When MgSnN2 (alloy, Fm-3m) is measured, the band gap is 2.3 eV. magnesium tin nitride (MgSnN₂) in #156 was studied in HSE06, where its calculated band gap equals 0.61 eV.
Within r2SCAN+rVV10, BaSrHf2O6 in P4/mmm (-3% biaxial strain in the (001) plane) is found to have a calculated band gap of 4.19 eV.